{"compound": "Ta2CSi", "space_group": "R-3m", "method": "PET-MAD-S 1.6 (machine-learned potential)", "single-crystal elastic constant C44 [GPa]": 87.72, "Poisson's ratio from the Hill-averaged bulk and shear moduli": 0.325, "longitudinal sound velocity vl (polycrystalline) [km/s]": 5.096, "polycrystalline shear wave velocity [km/s]": 2.593, "θD from elastic constants [K]": 361.3}
{"compound": "wurtzite silicon carbide", "system": "wurtzite input cell", "method": "PET-OMat-S (machine-learned potential)", "single-crystal elastic constant C44 [GPa]": 152.7, "total energy with respect to the P63mc structure [meV atom⁻¹]": 4.26, "Poisson's ratio from the Hill-averaged bulk and shear moduli": 0.156, "HV (empirical estimate) [GPa]": 28.15, "longitudinal sound velocity vl (polycrystalline) [km/s]": 12.01, "polycrystalline shear wave velocity [km/s]": 7.668, "measured": "SiC (4H, P63mc): Poisson's ratio = 0.14 (single crystal, 298 K); SiC (phase not stated): Knoop hardness = 2500 kgf/mm² (CVD), longitudinal speed of sound = 12200 m/s (ceramic, density 3.1 g/cm3, acoustic microscopy pulse echo), transverse speed of sound = 7.52 km/s (ceramic, 293 K, sintered)"}
{"compound": "Ca2Hg3Ge (calcium mercury germanide)", "space_group": "R-3m, rhombohedral", "method": "PET-OMat-S (machine-learned potential)", "single-crystal elastic constant C44 [GPa]": 14.31}
{"compound": "HfMoN (hafnium molybdenum nitride)", "space_group": "P3m1, trigonal", "method": "SevenNet-l3i5 (machine-learned potential)", "single-crystal elastic constant C44 [GPa]": 87.94, "Poisson's ratio from the Hill-averaged bulk and shear moduli": 0.374, "longitudinal sound velocity vl (polycrystalline) [km/s]": 5.682, "polycrystalline shear wave velocity [km/s]": 2.550, "θD from elastic constants [K]": 359.8}
{"compound": "Al2PAs", "space_group": "R3m", "method": "PET-OMat-S (machine-learned potential)", "single-crystal elastic constant C44 [GPa]": 37.43, "Poisson's ratio from the Hill-averaged bulk and shear moduli": 0.259, "HV (empirical estimate) [GPa]": 6.403, "longitudinal sound velocity vl (polycrystalline) [km/s]": 6.594, "polycrystalline shear wave velocity [km/s]": 3.763, "θD from elastic constants [K]": 443.2}
{"compound": "CoPtNi intermetallic", "space_group": "I4mm, tetragonal", "method": "PET-OMat-S (machine-learned potential)", "single-crystal elastic constant C44 [GPa]": 124.4, "Poisson's ratio from the Hill-averaged bulk and shear moduli": 0.283, "longitudinal sound velocity vl (polycrystalline) [km/s]": 4.830, "polycrystalline shear wave velocity [km/s]": 2.658, "θD from elastic constants [K]": 379.1}
{"compound": "MgTiCo6C2 (magnesium titanium cobalt carbide)", "space_group": "P4/mmm, tetragonal", "method": "GGA-PBEsol", "single-crystal elastic constant C44 [GPa]": 87.74}
{"compound": "CaIn", "space_group": "Pm-3m", "method": "GGA-PBE", "single-crystal elastic constant C44 [GPa]": 34.65, "Poisson's ratio from the Hill-averaged bulk and shear moduli": 0.269}
{"compound": "Sc2InAlO6", "space_group": "R3", "method": "SevenNet-0 (machine-learned potential)", "single-crystal elastic constant C44 [GPa]": 72.35, "Poisson's ratio from the Hill-averaged bulk and shear moduli": 0.315, "longitudinal sound velocity vl (polycrystalline) [km/s]": 7.526, "polycrystalline shear wave velocity [km/s]": 3.912, "θD from elastic constants [K]": 579.1}
{"compound": "NbP", "space_group": "I41md", "method": "GGA-PBEsol", "single-crystal elastic constant C44 [GPa]": 113.9, "Poisson's ratio from the Hill-averaged bulk and shear moduli": 0.259, "longitudinal sound velocity vl (polycrystalline) [km/s]": 7.368, "polycrystalline shear wave velocity [km/s]": 4.205, "θD from elastic constants [K]": 557.6, "measured": "C44 = 109 GPa (tetragonal non-centrosymmetric, single crystal, 77 K, ultrasound pulse-echo)"}
{"compound": "TaNb5N6 (tantalum niobium nitride)", "space_group": "P3m1, trigonal", "method": "MACE-MPA-0 (machine-learned potential)", "single-crystal elastic constant C44 [GPa]": 41.29, "Poisson's ratio from the Hill-averaged bulk and shear moduli": 0.410, "longitudinal sound velocity vl (polycrystalline) [km/s]": 5.971, "polycrystalline shear wave velocity [km/s]": 2.335, "θD from elastic constants [K]": 336.0}
{"compound": "Pb2SnTiO6 (lead tin titanium oxide)", "space_group": "P4/mmm, tetragonal", "method": "SevenNet-l3i5 (machine-learned potential)", "single-crystal elastic constant C44 [GPa]": 72.42}
{"compound": "NaCuBr2 (sodium copper bromide)", "space_group": "P4/mmm, tetragonal", "method": "PET-MAD-S 1.6 (machine-learned potential)", "single-crystal elastic constant C44 [GPa]": 12.05}
{"compound": "NbMoN2 (niobium molybdenum nitride)", "space_group": "P-6m2, hexagonal", "method": "PET-OMAD-S (machine-learned potential)", "single-crystal elastic constant C44 [GPa]": 250.7, "Poisson's ratio from the Hill-averaged bulk and shear moduli": 0.248, "longitudinal sound velocity vl (polycrystalline) [km/s]": 8.203, "polycrystalline shear wave velocity [km/s]": 4.748, "θD from elastic constants [K]": 723.3}
{"compound": "fcc gold", "method": "GGA-PBEsol", "single-crystal elastic constant C44 [GPa]": 36.67, "measured": "C44 = 42 GPa (fcc, 298 K)"}
{"compound": "Ir2Cu3Al3 intermetallic", "space_group": "P-6m2, hexagonal", "method": "MACE-MPA-0 (machine-learned potential)", "single-crystal elastic constant C44 [GPa]": 28.67}